copper antimony ditelluride (CuSbTe2) in P3m1 was studied in DFT (PBEsol), where its density of electronic states g(E) within roughly 0.2 eV on either side of the Fermi level equals 0.449 states/eV per atom and its average Fermi velocity equals 4.163 10⁵ m/s.
Within DFT (PBEsol), intermetallic LiSc in P4mm is found to have a density of electronic states g(E) within roughly 0.2 eV on either side of the Fermi level of 1.185 states/eV per atom and a total energy minus that of the P4/nmm configuration in which 17% of pairs are unlike of 56.35 meV atom⁻¹.
AgBSe2 in Cm (at p = 5 GPa) was studied in r2SCAN meta-GGA, where its density of electronic states g(E) within roughly 0.2 eV on either side of the Fermi level equals 0.339 states/eV per atom and its average Fermi velocity equals 3.969 10⁵ m/s.
Within DFT (PBE), the molybdenum telluride Mo4Te3 in R-3m (biaxially strained by +1.6% in the (0001) plane, cell otherwise fixed) is found to have a density of electronic states g(E) within roughly 0.2 eV on either side of the Fermi level of 0.734 states/eV per atom, an energy difference ΔE with respect to the unstrained lattice of 6.177 meV atom⁻¹ and a ⟨σ∥⟩ (tension positive) of 3.304 GPa.
Within rev-vdW-DF2, SnSTe in R3m (at p = 2 GPa) is found to have a density of electronic states g(E) within roughly 0.2 eV on either side of the Fermi level of 0.632 states/eV per atom and an average Fermi velocity of 6.368 10⁵ m/s.
Within TPSS, FeSb2 in Pnnm (remark: doubtful) is found to have a density of electronic states g(E) within roughly 0.2 eV on either side of the Fermi level of 0.323 states/eV per atom.
Au3Zn3Ga2 in Amm2 (on the lattice of Cd3Zn3Ga2) was studied in DFT (PBEsol) (remark: doubtful), where its density of electronic states g(E) within roughly 0.2 eV on either side of the Fermi level equals 0.264 states/eV per atom.
Within DFT (PBE), ordered HgSe0.5Te0.5 in P4/mmm is found to have a density of electronic states g(E) within roughly 0.2 eV on either side of the Fermi level of 0.581 states/eV per atom and an average Fermi velocity of 6.316 10⁵ m/s.
Within DFT (PBE), the strontium tin niobium oxide Sr2SnNbO6 in P4/mmm is found to have a density of electronic states g(E) within roughly 0.2 eV on either side of the Fermi level of 0.314 states/eV per atom.
Within DFT (PBEsol), Ga2NAs in R3m is found to have a density of electronic states g(E) within roughly 0.2 eV on either side of the Fermi level of 0.135 states/eV per atom.
Within DFT (PBEsol), nickel monoxide (NiO) in P4_2/mnm is found to have a density of electronic states g(E) within roughly 0.2 eV on either side of the Fermi level of 1.097 states/eV per atom.
ScTaSb2Cl2 in P2/m (at p = 4 GPa) was studied in DFT (PBE), where its density of electronic states g(E) within roughly 0.2 eV on either side of the Fermi level equals 0.491 states/eV per atom.
Within DFT (PBE), Sb3AlAs4 in Pmm2 is found to have a density of electronic states g(E) within roughly 0.2 eV on either side of the Fermi level of 0.189 states/eV per atom.
Within DFT (PBEsol), the nickel zinc indium antimonide NiZnInSb in P3m1 is found to have a density of electronic states g(E) within roughly 0.2 eV on either side of the Fermi level of 0.397 states/eV per atom and an average Fermi velocity of 7.668 10⁵ m/s.
Within WC, L12 AuTi3 is found to have a density of electronic states g(E) within roughly 0.2 eV on either side of the Fermi level of 1.586 states/eV per atom.
2H-metallic silver was studied in SCC-DFTB (tight binding), where its density of electronic states g(E) within roughly 0.2 eV on either side of the Fermi level equals 0.351 states/eV per atom and its average Fermi velocity equals 11.26 10⁵ m/s.
Within PW91, theta-TaN in P-6m2 is found to have a density of electronic states g(E) within roughly 0.2 eV on either side of the Fermi level of 0.034 states/eV per atom.
Within SCAN, PdPtGeSi in Pm ((001)-plane biaxial strain: +1.5%) is found to have a density of electronic states g(E) within roughly 0.2 eV on either side of the Fermi level of 0.232 states/eV per atom.
Within DFT (PBEsol), Ge7C in P-43m is found to have a density of electronic states g(E) within roughly 0.2 eV on either side of the Fermi level of 0.096 states/eV per atom.
When NiMnSb (F-43m) is measured, the ordered moment is 3.85 μB (for Mn, XMCD sum rules). Within DFT (PBE), half-Heusler NiMnSb in F-43m is found to have a density of electronic states g(E) within roughly 0.2 eV on either side of the Fermi level of 0.236 states/eV per atom, an average Fermi velocity of 8.314 10⁵ m/s, a degree of spin polarisation around EF of 98.46 % and a highest spin moment of any atom of 3.824 μ_B.
Ge9C in Cm was studied in DFT (PBEsol), where its density of electronic states g(E) within roughly 0.2 eV on either side of the Fermi level equals 0.067 states/eV per atom.
CCOC (Ca2CuO2Cl2) in I4/mmm ((001)-plane biaxial strain: +1%) was studied in MS2, where its density of electronic states g(E) within roughly 0.2 eV on either side of the Fermi level equals 0.115 states/eV per atom.
ScMg2TaS6 in Fm-3m was studied in DFT-LDA, where its density of electronic states g(E) within roughly 0.2 eV on either side of the Fermi level equals 0.423 states/eV per atom.
Within RPBE, In2Al2O3S3 in R3 is found to have a density of electronic states g(E) within roughly 0.2 eV on either side of the Fermi level of 0.150 states/eV per atom.
Within vdW-DF-C09, NbTiGe2 in Cmmm is found to have a density of electronic states g(E) within roughly 0.2 eV on either side of the Fermi level of 0.523 states/eV per atom and an average Fermi velocity of 4.095 10⁵ m/s.
Within r2SCAN meta-GGA, ZnGa2PbO6 in P-6m2 (remark: doubtful) is found to have a density of electronic states g(E) within roughly 0.2 eV on either side of the Fermi level of 0.122 states/eV per atom.
Ga2NP in P-6m2 was studied in vdW-DF-cx (remark: doubtful), where its density of electronic states g(E) within roughly 0.2 eV on either side of the Fermi level equals 0.085 states/eV per atom.
TaSi4CGe4 in Imm2 was studied in r2SCAN meta-GGA, where its density of electronic states g(E) within roughly 0.2 eV on either side of the Fermi level equals 0.384 states/eV per atom.
Measurements on Co0.75Mn0.25 (alloy, Fm-3m) find an ordered moment of 0.6 μB (for Co, average moment). intermetallic MnCo3 in Pm-3m was studied in DFT-LDA, where its density of electronic states g(E) within roughly 0.2 eV on either side of the Fermi level equals 1.324 states/eV per atom, its average Fermi velocity equals 2.905 10⁵ m/s, its degree of spin polarisation around EF equals 35.48 % and its highest spin moment of any atom equals 1.689 μ_B.
Within DFT (PBE), intermetallic AgInBi2 in Immm (biaxially strained by +2% in the (001) plane, cell otherwise fixed) is found to have a density of electronic states g(E) within roughly 0.2 eV on either side of the Fermi level of 0.520 states/eV per atom, an average Fermi velocity of 8.118 10⁵ m/s and a ⟨σ∥⟩ (tension positive) of 1.900 GPa.
Within DFT (PBE), the hafnium titanium vanadium nitride HfTi3VN5 in R3m is found to have a density of electronic states g(E) within roughly 0.2 eV on either side of the Fermi level of 0.497 states/eV per atom.
Within DFT (PBEsol), intermetallic SrIn4 in I4/mmm (remark: doubtful) is found to have a density of electronic states g(E) within roughly 0.2 eV on either side of the Fermi level of 0.274 states/eV per atom.